Formula, Space group, Theory, V/N [Å³ per atom], experiment
NaUO5B, #194, r²SCAN, 12.1, NaUO5B (Pbcm): volume = 13.28 Å³/atom (diffraction)
Sc2NaI6, #149, r²SCAN+rVV10, 36.7, -
HfMgO3, #148, r²SCAN0, 11.3, -
Ti2GeO6, #5, HSE06, 17.8, -
SnInMn, #129, PBE, 21.8, -
TiPtSe4, #10, HSE06+D3, 20.5, -
RbAlF3, Fm-3m, r²SCAN, 16.2, -
ZnInI4Br, R3, r²SCAN+U+rVV10, 46.4, -
IrTaGe, #62, r²SCAN, 15.9, -
IrSeI, F-43m, r²SCAN, 27.4, -
ordered Cs0.5Na0.5LaO2, #6, r²SCAN+rVV10, 20.0, -
fergusonite NbErO4, -, HSE06, 12.0, -